Simulation summary

Within r2SCAN+rVV10, vacancy-ordered double perovskite cesium hexaiodoplatinate (temperature: 300) is found to have a max. principal κ<sub>L</sub> (300 K, BTE, r2SCAN) of 0.35 W m⁻¹ K⁻¹, a worst-direction phonon thermal conductivity k<sub>ph</sub> at room temperature (Boltzmann transport, r2SCAN) of 0.35 W m⁻¹ K⁻¹, a κ<sub>L</sub>,max/κ<sub>L</sub>,min at room temperature (r2SCAN, BTE) of 1.00, a Tr(κ<sub>L</sub>)/3 of the isotopically pure material at room temperature (BTE, r2SCAN functional) of 0.35 W m⁻¹ K⁻¹, a r2SCAN+vdW average phonon linewidth-to-frequency ratio at room temperature of 5.8 % and an off-diagonal share of the phonon thermal conductivity at room temperature (r2SCAN including dispersion interactions) of 16 %.

Within rev-vdW-DF2, ReGaNCl<sub>7</sub> [No. 8] is found to have a magnetic moment of 0.00 μB/atom.

NaCl-type cuprous bromide was studied in r2SCAN+rVV10, where its formation enthalpy equals -0.18 eV per atom. Measurements on CuBr (cubic, F-43m) find a formation enthalpy of -105 kJ/mol.

Within HSE06, zinkosite (zinc sulphate) is found to have a computed minimum direct band gap of 6.32 eV.

hexagonal zirconium ruthenium phosphide was studied in r2SCAN, where its average volume per atom equals 15.2 Å3/atom.

lead(II) iodide [No. 51] was studied in r2SCAN+rVV10 (remark: without LO-TO splitting), where its highest Γ-point phonon frequency equals 120 cm-1. In experiments on PbI2 (P-3m1), the highest zone-centre phonon is 93.97 cm⁻¹ (film, Raman spectroscopy).

Sn<sub>2</sub>Zn<sub>2</sub>Ba [No. 129] was studied in r2SCAN+rVV10, where its formation enthalpy equals -0.49 eV per atom.

Within r2SCAN+D4, averaged at 300 K, ordered Hf<sub>0.5</sub>Zr<sub>0.5</sub>SeS<sub>2</sub> [No. 6] is found to have an average hole effective mass of 1.66 m0.